Simulation summary

When InAl2AsSb2 [P3m1] (at the lattice parameters of InGa2AsSb2) is calculated with r2SCAN+SOC (remark: doubtful: the gap is so narrow that the bands may be crossed or inverted), the computed direct gap E_g,dir is 0.022 eV.
We ran HSE06 hybrid DFT on Rb2CsNbO4 [I-42m] and found that its computed direct gap E_g,dir is 4.838 eV, its modulus of rigidity (Hill average) is 7.81 GPa, its isotropic Young's modulus in the Voigt–Reuss–Hill (VRH) scheme is 21.38 GPa, its elastic stiffness coefficient c11 is 45.05 GPa, its elastic stiffness coefficient c12 is 20.63 GPa and its elastic stiffness coefficient c13 is 25.32 GPa.
When In3Al2GaN6 [C2/m] is calculated with HISS, the computed direct gap E_g,dir is 3.383 eV and the hole conductivity effective mass (directional harmonic mean) is 0.538 m0.
We ran vdW-DF3-opt2 on Al5As4Sb [Imm2] and found that its computed direct gap E_g,dir is 0.960 eV.
When Li2TeS3 [Cc] is calculated with HISS, the computed direct gap E_g,dir is 2.473 eV. Measurements on Li2TeS3 (P21/c) find an optical gap of 1.95 eV (at an unstated temperature, from the optical absorption spectrum).
We ran DFT (PBEsol) on wurtzite AlP [P6_3mc] and found that its computed direct gap E_g,dir is 2.313 eV. Measurements on AlP (zincblende, F-43m) find a smallest direct gap of 3.62 eV (298 K).
When CsHgInBr6 [P312] (at the lattice parameters of CsHgInCl6) is calculated with HSE12, the computed direct gap E_g,dir is 4.061 eV.
When BiYF6 [Fm-3m] is calculated with HSE06 hybrid DFT, the computed direct gap E_g,dir is 6.928 eV.
When Na2SrPbI6 [R3] is calculated with DD-r2SCANH, the computed direct gap E_g,dir is 5.247 eV.
We ran sX-LDA on Sr2AuAs [R-3m] and found that its computed direct gap E_g,dir is 0.698 eV.
We ran HSE06 hybrid DFT on Al7As2Sb5 [R3m] (uniaxial strain ε = +1% along [11-20]) and found that its computed direct gap E_g,dir is 1.050 eV, its strain-induced change in total energy is 0.781 meV atom⁻¹ and its σ_uniaxial (tensile > 0) is 0.908 GPa.
When GeSi2 [I4_1/amd] (uniaxial strain ε = -1% along [100]) is calculated with HSE06 hybrid DFT, the computed direct gap E_g,dir is 1.047 eV.
When Tl2PdHgCl6 [C2/m] ([001]–[010] shear strain: +3%) is calculated with TASK, the computed direct gap E_g,dir is 1.900 eV.
When MgZn5Te6 [P3m1] is calculated with DD-PBE0+SOC, the computed direct gap E_g,dir is 1.866 eV.
When N2H8AtCl [F-43m] (6 GPa) is calculated with HSE06 hybrid DFT, the computed direct gap E_g,dir is 5.450 eV.
We ran HSE06 hybrid DFT on Cd4Zn2STe5 [P3m1] and found that its computed direct gap E_g,dir is 1.039 eV.
When In2Ga3As4P [I-4m2] is calculated with B3PW91, the computed direct gap E_g,dir is 1.210 eV.
We ran DFT (PBEsol) on ε-In2S3 (ε_biax = -3% in the (11-20) plane) and found that its computed direct gap E_g,dir is 0.785 eV. Experiment gives unstrained In2S3 (β, I41/amd) a smallest direct gap of 2.0 eV (300 K, optical).
When K5AuBr4 [C2/m] is calculated with DFT-LDA, the computed direct gap E_g,dir is 3.387 eV.
We ran HSE06 hybrid DFT on CdHgS2 [Pmc2_1] and found that its computed direct gap E_g,dir is 1.283 eV.
We ran HSE06 hybrid DFT on Ba2Ga2O5 [Imma] and found that its computed direct gap E_g,dir is 2.862 eV.
When Zn2SnTe2Se2 [P2] (at 6 GPa) is calculated with r2SCAN meta-GGA (remark: doubtful: the gap is so narrow that the bands may be crossed or inverted), the computed direct gap E_g,dir is 0.075 eV.
We ran HSE06 hybrid DFT on dolomite-type BaB2SnO6 (ε_biax = -1.5% in the (0001) plane) and found that its computed direct gap E_g,dir is 6.138 eV.
When La4Si3GeO14 [Pm] is calculated with DD-r2SCANH, the computed direct gap E_g,dir is 7.886 eV.